| Formula | Symmetry | System | Theory | Remark | Result | observed |
|---|---|---|---|---|---|---|
| HfCu3Se2S2 | Cmm2, orthorhombic | - | r²SCAN-L | - | DOS near E_F (about ±0.4 eV) 0.712 states/eV per atom; enthalpy of mixing ΔH_mix from the P-43m end members HfCu3S4 and HfCu3Se4 -4.329 meV/atom | - |
| MgSiS3 | R-3, rhombohedral | - | r2SCAN | - | V/N 17.8 A^3/atom | - |
| Ti6In2CN | Fm-3m, cubic | - | PBEsol+DMFT | - | largest local d moment surviving at long times in the paramagnet 0.176 μ_B; maximum equal-time d-shell moment 1.618 μ_B; quasiparticle mass enhancement 1.305 | - |
| Na3LiSr2O4 | Cm | -2% biaxial strain in the (100) plane | PBEsol | - | total (electronic + ionic) dielectric constant 11.5 | - |
| CdY2Ag | P4/mmm, tetragonal | lattice fixed to that of MgY2Ag | PBEsol | - | DOS near E_F (about ±0.2 eV) 0.969 states/eV per atom; average electron speed at the Fermi level 2.901 10⁵ m/s | - |
| c-TiS2 | - | - | MS0 | - | formation enthalpy -1.42 eV atom⁻¹ | TiS2 (hexagonal, P-3m1): formation enthalpy = -407.1 kJ/mol (298 K) |
| Hg2Cd3S2Te3 | R3m, rhombohedral | - | Stillinger-Weber (force field) | - | lowest ω_opt(Γ) (< 0 if imaginary) 27.82 cm^-1 | - |
| Zn3AgCu2 | P4/mmm, tetragonal | - | SG4 | - | formation enthalpy -0.09 eV atom⁻¹ | - |
| V | Im-3m, cubic | - | PBEsol | - | DOS near E_F (about ±0.2 eV) 1.736 states/eV per atom; average electron speed at the Fermi level 4.068 10⁵ m/s; Drude ħω_p (rms average over x, y and z) 8.424 eV; (ρλ)_avg over directions 3.379 10⁻¹⁶ Ω m² | plasma energy = 5.16 eV (Drude fit by eye to infrared optical constants) |
| In2GaN2As | P3m1, trigonal | - | PBEsol | - | C44 23.31 GPa; Poisson's ratio from the Hill-averaged bulk and shear moduli 0.355; calculated Vickers hardness (empirical relation) 4.788 GPa; longitudinal wave speed c_L in a polycrystal 4.728 km s⁻¹; S-wave velocity of the polycrystalline material 2.239 km s⁻¹; θ_D^el 288.3 K | - |
| Ba3SiO5 | P-43m, cubic | - | G0W0+BSE | - | BSE refractive index at 589 nm 1.906 | - |
| Ti2Pt | I4/mmm, tetragonal | - | GAM | - | lowest ω_opt(Γ) (< 0 if imaginary) 169.4 cm^-1 | - |
| Ca4Sn2SeS7 | Pm, monoclinic | - | PBEsol | doubtful | mean electronic dielectric constant ε_∞ 7.467; long-wavelength index of refraction (isotropic average) 2.733 | - |
| CsRbLi2Sn2S4 | Cm, monoclinic | - | PBEsol | - | calculated energy band gap 1.21 eV | - |
| CuSnPTe | R3m, rhombohedral | - | LAK | doubtful: it includes the strain energy of another functional's geometry | formation enthalpy -0.11 eV atom⁻¹ | - |
| FeP2 | I4/mcm | - | r2SCAN | - | V/N 11.8 A^3/atom | - |
| SrGeP2O8 | C2/m, monoclinic | ε_[010] = -1%, uniaxial | MACE-MPA-0+D3(BJ) (machine-learned potential) | - | V/N 12.4 A^3/atom | unstrained SrGeP2O8 (C2/c): volume = 12.17 Å³/atom (293 K, diffraction) |
| CoAg4Sn | C2/m, monoclinic | - | r2SCAN | - | formation enthalpy 0.18 eV atom⁻¹ | - |
| Sc2SrSnO6 | R3, rhombohedral | - | PBEsol | - | C33 205.9 GPa; C44 61.77 GPa; Poisson's ratio from the Hill-averaged bulk and shear moduli 0.306; longitudinal wave speed c_L in a polycrystal 6.798 km s⁻¹; S-wave velocity of the polycrystalline material 3.592 km s⁻¹; θ_D^el 511.5 K | - |
| α-O | - | - | LDA | without LO-TO splitting | highest Γ-point phonon frequency 1615 cm^-1 | - |
| V4Co4SiGe3 | P-43m, cubic | - | B3PW91 | - | calculated energy band gap 1.95 eV | - |
| Hf2SnSiO8 | Cmm2 | - | r2SCAN | - | formation enthalpy -2.96 eV atom⁻¹ | - |
| NiSnF6 | R-3 | at 2.5 GPa | PBEsol | - | lowest ω_opt(Γ) (< 0 if imaginary) 151.5 cm^-1 | - |
| Ru4AlGa3 | Im-3m, cubic | - | PET-OMAD-S (machine-learned potential) | - | V/N 13.3 A^3/atom | - |
| LaCuTe2 | P-421m, tetragonal | - | r2SCAN | - | V/N 32.5 A^3/atom | - |
| Ag2Sc4BiAsSe4 | C222, orthorhombic | - | MS0 | - | calculated energy band gap 1.49 eV | - |
| Mg6GaAl | P4/mmm | - | optB88-vdW | - | V/N 20.6 A^3/atom | - |
| HfNbMo2N4 | P2/m, monoclinic | - | PET-MAD-S 1.6 (machine-learned potential) | - | formation enthalpy -0.96 eV atom⁻¹ | - |
| ScAlN2 | C2/m, monoclinic | - | PET-MAD-S 1.6 (machine-learned potential) | without LO-TO splitting | highest Γ-point phonon frequency 724 cm^-1 | - |
| AgZnAsSe4 | I-4 | - | r²SCAN+D3(BJ)-ATM | doubtful | mean electronic dielectric constant ε_∞ 9.541; long-wavelength index of refraction (isotropic average) 3.089 | - |
| α-PbO2-type GeO2 | Pbcn, orthorhombic | [001]–[010] shear strain: +1.8% | HSE06 | - | calculated minimum direct band gap 4.068 eV; E_strain 1.287 meV/atom; σ_shear 2.520 GPa | unstrained GeO2 (rutile, P42/mnm): band gap = 4.68 eV (10 K, optical absorption) |
| MgZn5S4Se2 | P3m1, trigonal | lattice fixed to that of CdZn5S4Se2 | HSE06 | - | calculated minimum direct band gap 2.726 eV | - |